Calculated properties

r2SCAN meta-GGA predicts that Pt3NiSi4 in P21/m has a highest mode slope of 3.1 cm-1/GPa, a highest mode Gruneisen parameter of 1.34, a least Gruneisen parameter of modes from 50 cm-1 of 1.25 and a bulk modulus of 188 GPa. r2SCAN meta-GGA predicts that Ga2Co3Y in P6/mmm has a highest mode slope of 4.1 cm-1/GPa, a highest mode Gruneisen parameter of 1.84, a least Gruneisen parameter of modes from 50 cm-1 of 1.1 and a bulk modulus of 130 GPa. r2SCAN meta-GGA predicts that AuPO4 in C2/c has a highest mode slope of 3.2 cm-1/GPa, a highest mode Gruneisen parameter of 0.07, a least Gruneisen parameter of modes from 50 cm-1 of -0.8 and a bulk modulus of 25 GPa. r2SCAN meta-GGA gives BaIr2In9 in P6/mmm a highest mode slope of 5.9 cm-1/GPa, a highest mode Gruneisen parameter of 1.56, a least Gruneisen parameter of modes from 50 cm-1 of 0.6 and a bulk modulus of 67 GPa. r2SCAN meta-GGA predicts that VMg2BiO6 in Cmcm has a highest mode slope of 3.7 cm-1/GPa, a highest mode Gruneisen parameter of 0.32, a least Gruneisen parameter of modes from 50 cm-1 of -5.2 and a bulk modulus of 83 GPa. r2SCAN meta-GGA gives SnInCo3S2 in R-3m a highest mode slope of 3.5 cm-1/GPa, a highest mode Gruneisen parameter of 0.92, a least Gruneisen parameter of modes from 50 cm-1 of 0.74 and a bulk modulus of 112 GPa. r2SCAN meta-GGA gives Ca2AlNbO6 in P21/c a highest mode slope of 5.1 cm-1/GPa, a highest mode Gruneisen parameter of 1.16, a least Gruneisen parameter of modes from 50 cm-1 of 0.78 and a bulk modulus of 189 GPa. r2SCAN meta-GGA gives InCu2Ce in Fm-3m a highest mode slope of 3.0 cm-1/GPa, a highest mode Gruneisen parameter of 1.50, a least Gruneisen parameter of modes from 50 cm-1 of 1.5 and a bulk modulus of 80 GPa. Measurements on it find a bulk modulus of 97 GPa (295 K, powder X-ray diffraction under pressure). r2SCAN meta-GGA gives ZnYPO in R-3m a highest mode slope of 2.5 cm-1/GPa, a highest mode Gruneisen parameter of 0.58, a least Gruneisen parameter of modes from 50 cm-1 of 0.58 and a bulk modulus of 108 GPa. r2SCAN+U gives Sr2MnMoO6 in P21/c a highest mode slope of 3.5 cm-1/GPa, a highest mode Gruneisen parameter of 0.63, a least Gruneisen parameter of modes from 50 cm-1 of -0.08 and a bulk modulus of 136 GPa. r2SCAN meta-GGA predicts that Zn7MgO8 in Cm has a highest mode slope of 5.4 cm-1/GPa, a highest mode Gruneisen parameter of 1.43, a least Gruneisen parameter of modes from 50 cm-1 of -1.8 and a bulk modulus of 147 GPa. r2SCAN meta-GGA predicts that RuTi3O8 in Immm (remark: In frozen waves, with the same functional and other k-points, the mode nearest to the one at 33i cm⁻¹ lies at 15i, so that frequency is doubtful) has a highest mode slope of 5.1 cm-1/GPa, a highest mode Gruneisen parameter of 1.54, a least Gruneisen parameter of modes from 50 cm-1 of -5.7 and a bulk modulus of 241 GPa. r2SCAN meta-GGA gives Ga6Sr5O14 in P21/c a highest mode slope of 7.8 cm-1/GPa, a highest mode Gruneisen parameter of 0.96, a least Gruneisen parameter of modes from 50 cm-1 of -0.2 and a bulk modulus of 94 GPa. r2SCAN+U predicts that FeCuYBaO5 in P4mm has a highest mode slope of 4.2 cm-1/GPa, a highest mode Gruneisen parameter of 0.71 and a bulk modulus of 105 GPa. r2SCAN meta-GGA predicts that chalcopyrite CdGeP2 in I-42d has a highest mode slope of 7.6 cm-1/GPa, a highest mode Gruneisen parameter of 1.46, a least Gruneisen parameter of modes from 50 cm-1 of -1.1 and a bulk modulus of 74 GPa. r2SCAN meta-GGA gives GaMnNi2 in I4/mmm a highest mode slope of 3.3 cm-1/GPa, a highest mode Gruneisen parameter of 2.01, a least Gruneisen parameter of modes from 50 cm-1 of 1.75 and a bulk modulus of 165 GPa. In the lab, GaMnNi2 (Fm-3m) shows a bulk modulus of 133 GPa. r2SCAN meta-GGA gives Nb3HfO6 in R-3 a highest mode slope of 6.4 cm-1/GPa, a highest mode Gruneisen parameter of 1.23, a least Gruneisen parameter of modes from 50 cm-1 of -0.78 and a bulk modulus of 152 GPa. r2SCAN+rVV10 predicts that HgSbAs in R3m has a highest mode slope of -12.9 cm-1/GPa, a highest mode Gruneisen parameter of -0.75, a least Gruneisen parameter of modes from 50 cm-1 of -0.75 and a bulk modulus of 14 GPa. r2SCAN meta-GGA gives W2C in Pbcn a highest mode slope of 3.1 cm-1/GPa, a highest mode Gruneisen parameter of 1.47, a least Gruneisen parameter of modes from 50 cm-1 of 1.3 and a bulk modulus of 352 GPa. r2SCAN meta-GGA predicts that Ir5B4 in P63/mmc has a highest mode slope of 2.4 cm-1/GPa, a highest mode Gruneisen parameter of 1.39, a least Gruneisen parameter of modes from 50 cm-1 of 1.38 and a bulk modulus of 315 GPa. In the lab, Ir5B4 (I41/a) shows a bulk modulus of 310 GPa (powder, synchrotron XRD in diamond anvil cell). r2SCAN+rVV10 predicts that V4S9Br4 in P4/nmm has a highest mode slope of 1.7 cm-1/GPa, a highest mode Gruneisen parameter of 0.05, a least Gruneisen parameter of modes from 50 cm-1 of -0.1 and a bulk modulus of 17 GPa. r2SCAN meta-GGA gives HfFeGe in P-62m a highest mode slope of 3.1 cm-1/GPa, a highest mode Gruneisen parameter of 1.71, a least Gruneisen parameter of modes from 50 cm-1 of 1.2 and a bulk modulus of 145 GPa. r2SCAN meta-GGA predicts that In2SiO5 in Pnnm has a highest mode slope of 5.9 cm-1/GPa, a highest mode Gruneisen parameter of 0.64, a least Gruneisen parameter of modes from 50 cm-1 of -2.2 and a bulk modulus of 109 GPa. r2SCAN meta-GGA gives Ni2MnMg3 in Fd-3m a highest mode slope of 4.9 cm-1/GPa, a highest mode Gruneisen parameter of 1.21, a least Gruneisen parameter of modes from 50 cm-1 of 0.8 and a bulk modulus of 75 GPa. r2SCAN+rVV10 gives michenerite (PdBiTe) a highest mode slope of 4.4 cm-1/GPa, a highest mode Gruneisen parameter of 2.30, a least Gruneisen parameter of modes from 50 cm-1 of -0.2 and a bulk modulus of 85 GPa. r2SCAN meta-GGA predicts that BaPtSn3 in I4mm has a highest mode slope of 5.4 cm-1/GPa, a highest mode Gruneisen parameter of 2.20, a least Gruneisen parameter of modes from 50 cm-1 of 0.9 and a bulk modulus of 68 GPa. r2SCAN meta-GGA predicts that CaGe3 in I4/mmm (remark: In frozen waves, with the same functional and other k-points, the mode nearest to the one at 25 cm⁻¹ lies at 45, so that frequency is doubtful) has a highest mode slope of 6.5 cm-1/GPa, a highest mode Gruneisen parameter of 1.56, a least Gruneisen parameter of modes from 50 cm-1 of -1.2 and a bulk modulus of 54 GPa. r2SCAN meta-GGA gives In3Zr in I4/mmm a highest mode slope of 3.8 cm-1/GPa, a highest mode Gruneisen parameter of 1.77, a least Gruneisen parameter of modes from 50 cm-1 of 1.77 and a bulk modulus of 85 GPa. r2SCAN meta-GGA gives AlB2-type TiB2 in P6/mmm a highest mode slope of 4.2 cm-1/GPa, a highest mode Gruneisen parameter of 1.23, a least Gruneisen parameter of modes from 50 cm-1 of 0.92 and a bulk modulus of 258 GPa. In experiments on it, the bulk modulus is 250 GPa (single crystal, 300 K, rectangular parallelepiped resonance). r2SCAN+U predicts that Ni4CaO8 in R-3m has a highest mode slope of 2.4 cm-1/GPa, a highest mode Gruneisen parameter of 0.36, a least Gruneisen parameter of modes from 50 cm-1 of -0.06 and a bulk modulus of 99 GPa. r2SCAN meta-GGA predicts that C15 CaNi2 in Fd-3m has a highest mode slope of 2.1 cm-1/GPa, a highest mode Gruneisen parameter of 0.87, a least Gruneisen parameter of modes from 50 cm-1 of 0.4 and a bulk modulus of 100 GPa. r2SCAN meta-GGA gives Pd3Ca2Ge in R-3m a highest mode slope of 6.3 cm-1/GPa, a highest mode Gruneisen parameter of 2.63, a least Gruneisen parameter of modes from 50 cm-1 of 0.9 and a bulk modulus of 99 GPa.